Crystal  Space group  System  Functional  Remark  Result  experiment
CuSiBiS  R3m  -  r²SCAN  -  density 5.959 g/cm³; average nearest-neighbor distance 2.325 angstrom; cell parameter a 4.031 angstrom; lattice parameter c 19.76 angstrom; mean Bi-site bond distance (CN = 4) 2.693 angstrom  -
W2P3  P63/mmc  -  rVV10  -  density 9.085 g/cm³; average nearest-neighbor distance 2.487 angstrom; cell parameter a 3.199 angstrom; lattice parameter c 19.00 angstrom; mean first-shell distance ⟨R⟩ for the P site 2.487 angstrom  -
BaSrCu2  P4/mmm  -  r²SCAN  -  density 5.184 g/cm³; average nearest-neighbor distance 3.273 angstrom; cell parameter a 3.848 angstrom; lattice parameter c 7.614 angstrom; mean Cu-site bond distance (CN = 14) 3.543 angstrom  -
NbRu2Al  Fm-3m  +1% biaxial strain in the (001) plane  r²SCAN  -  density 9.056 g/cm³; average nearest-neighbor distance 2.677 angstrom; distance from ruthenium to the closest atom in its first coordination shell 2.677 angstrom; maximum distance from Ru to its first-shell neighbors 2.677 angstrom; out-of-plane strain normal to (001) -0.660 %  -
ordered MnFe2Al1.5In1.5  I4/mmm  -  r²SCAN  -  density 6.921 g/cm³  -
MnIrPtAu  Pmmm  -  r²SCAN  not the ground state  density 17.49 g/cm³; average nearest-neighbor distance 2.765 angstrom; cell parameter a 3.877 angstrom; length of lattice vector b 3.944 angstrom; lattice parameter c 3.970 angstrom; mean Mn-site bond distance (CN = 12) 2.779 angstrom  -
Rb4GaBr5  I4  -  HSE06  -  density 3.309 g/cm³; average nearest-neighbor distance 3.253 angstrom; cell parameter a 10.83 angstrom; lattice parameter c 6.939 angstrom; mean Rb-site bond distance (CN = 6) 3.469 angstrom  -
ordered Sr2Sb0.75As0.25  Amm2  -  r²SCAN  -  density 4.306 g/cm³; average nearest-neighbor distance 3.302 angstrom; cell parameter a 7.080 angstrom; length of lattice vector b 7.080 angstrom; lattice parameter c 17.56 angstrom; mean bond length at the Sb site for 9-fold coordination 3.520 angstrom  -
Ag2PS4  I-42m  -  r²SCAN  -  density 3.769 g/cm³; average nearest-neighbor distance 2.180 angstrom; cell parameter a 6.434 angstrom; mean Ag-site bond distance (CN = 4) 2.520 angstrom  -
β-SrCN2  R-3m  -  r²SCAN  -  density 3.072 g/cm³; average nearest-neighbor distance 1.582 angstrom; cell parameter a 3.975 angstrom; lattice parameter c 15.13 angstrom; mean Sr-site bond distance (CN = 6) 2.632 angstrom  a = 3.973, c = 15.028 Å (293 K, diffraction)
ordered Y3CuAl0.5In1.5  I4mm  -  r²SCAN  -  density 5.915 g/cm³; average nearest-neighbor distance 3.116 angstrom; cell parameter a 4.981 angstrom; lattice parameter c 23.35 angstrom; mean Cu-site bond distance (CN = 8) 3.010 angstrom  -
Hf2VPt  Fm-3m  -  r²SCAN  -  density 14.06 g/cm³; average nearest-neighbor distance 2.849 angstrom; cell parameter a 6.580 angstrom; mean V-site bond distance (CN = 8) 2.849 angstrom  -
Hf2WSn3  R-3m  -  r²SCAN  -  density 11.85 g/cm³; average nearest-neighbor distance 2.883 angstrom; cell parameter a 5.771 angstrom; lattice parameter c 13.07 angstrom; mean Sn-site bond distance (CN = 6) 2.838 angstrom  -
PdAu3  I4/mmm  -  r²SCAN  -  density 17.21 g/cm³; average nearest-neighbor distance 2.858 angstrom; cell parameter a 4.121 angstrom; lattice parameter c 7.925 angstrom; mean Au-site bond distance (CN = 12) 2.877 angstrom  -
CaAl2Sb2  R-3m  -  r²SCAN  -  density 3.924 g/cm³; average nearest-neighbor distance 2.755 angstrom; cell parameter a 4.315 angstrom; lattice parameter c 26.58 angstrom; mean Sb-site bond distance (CN = 3) 2.722 angstrom  -
ordered BaAl1.5In0.5Se2Te2  Pm  -  r²SCAN  -  density 4.557 g/cm³; average nearest-neighbor distance 2.644 angstrom; cell parameter a 6.655 angstrom; length of lattice vector b 11.96 angstrom; lattice parameter c 6.792 angstrom; β (conventional cell) 119.0 deg  -
Fe3GeAl2  P4/mmm  -  PBEsol  -  density 7.110 g/cm³; average nearest-neighbor distance 2.440 angstrom; cell parameter a 2.847 angstrom; lattice parameter c 8.475 angstrom; mean Ge-site bond distance (CN = 8) 2.424 angstrom  -
AgVO3 (silver metavanadate)  R-3  -  r²SCAN  -  density 5.787 g/cm³; average nearest-neighbor distance 1.862 angstrom; cell parameter a 5.025 angstrom; lattice parameter c 16.28 angstrom; mean bond length at the Ag site for 6-fold coordination 2.428 angstrom  AgVO3 (orthorhombic): density = 5200 kg/m³, or 5.2 g/cm³
HfIn5Pt4  C2/m  -  PBEsol  -  density 12.78 g/cm³; average nearest-neighbor distance 2.723 angstrom; cell parameter a 13.57 angstrom; length of lattice vector b 4.547 angstrom; lattice parameter c 7.937 angstrom; β (conventional cell) 125.6 deg  -
CsInBr3  Fm-3m  -  PBEsol  -  density 4.405 g/cm³; average nearest-neighbor distance 2.993 angstrom; cell parameter a 11.37 angstrom; mean first-shell distance ⟨R⟩ for the Br site 2.700 angstrom  -
Ba2ScO3F  P4/nmm  -  HSE06  -  density 5.487 g/cm³; average nearest-neighbor distance 2.288 angstrom; cell parameter a 4.133 angstrom; lattice parameter c 13.70 angstrom; mean Sc-site bond distance (CN = 5) 2.068 angstrom  -
Sn2Ge2SeS2Te  Pm  -  r2SCAN+rVV10  -  density 5.258 g/cm³; average nearest-neighbor distance 2.560 angstrom; cell parameter a 4.717 angstrom; length of lattice vector b 3.937 angstrom; lattice parameter c 11.11 angstrom; β (conventional cell) 90.06 deg  -
K2RbPS4  I-42m  -  r²SCAN  -  density 2.141 g/cm³; average nearest-neighbor distance 2.484 angstrom; cell parameter a 7.774 angstrom; lattice parameter c 8.286 angstrom; mean K-site bond distance (CN = 4) 3.082 angstrom  -
PdPt3B2  Pm  -  r²SCAN  -  density 15.17 g/cm³; average nearest-neighbor distance 2.136 angstrom; mean bond length at the Pd site for 3-fold coordination 2.200 angstrom; mean bond length at the Pt site for 3-fold coordination 2.136 angstrom  -
AgAu4Sn  F-43m  -  PBEsol  -  density 14.64 g/cm³; average nearest-neighbor distance 2.883 angstrom; cell parameter a 7.722 angstrom; mean Au-site bond distance (CN = 6) 2.730 angstrom  -
LiCdBi  F-43m  -  PBEsol  -  density 6.932 g/cm³; average nearest-neighbor distance 2.945 angstrom; cell parameter a 6.801 angstrom; mean Bi-site bond distance (CN = 8) 2.945 angstrom  -
GaAs2  Pa-3  -  r²SCAN  -  density 5.931 g/cm³; average nearest-neighbor distance 2.447 angstrom; cell parameter a 6.265 angstrom; mean Ga-site bond distance (CN = 6) 2.635 angstrom  -
SnIn4Te7  P-3m1  -  r2SCAN+rVV10  -  density 6.498 g/cm³; average nearest-neighbor distance 2.951 angstrom; cell parameter a 4.277 angstrom; lattice parameter c 23.73 angstrom; mean first-shell distance ⟨R⟩ for the Te site 3.036 angstrom  -
Ba2PI  R3m  -  r²SCAN  -  density 4.408 g/cm³; average nearest-neighbor distance 3.322 angstrom; cell parameter a 4.694 angstrom; lattice parameter c 25.61 angstrom; mean Ba-site bond distance (CN = 3) 3.193 angstrom  Ba2PI (anti-α-NaFeO2 type, R-3m): density = 4.48 g/cm³
CaScS2  P4/mmm  -  r²SCAN  -  density 3.090 g/cm³; average nearest-neighbor distance 2.716 angstrom; cell parameter a 3.841 angstrom; lattice parameter c 5.433 angstrom; mean Sc-site bond distance (CN = 6) 2.716 angstrom  -
GeGa4STe6  P-3m1  -  r2SCAN+rVV10  -  density 6.097 g/cm³; average nearest-neighbor distance 2.739 angstrom; cell parameter a 3.974 angstrom; lattice parameter c 22.89 angstrom; mean Ga-site bond distance (CN = 6) 2.800 angstrom  -
HgSc4As4S  R3m  -  r²SCAN  -  density 4.241 g/cm³; average nearest-neighbor distance 2.579 angstrom; cell parameter a 4.303 angstrom; lattice parameter c 52.17 angstrom; mean Sc-site bond distance (CN = 4) 2.620 angstrom  -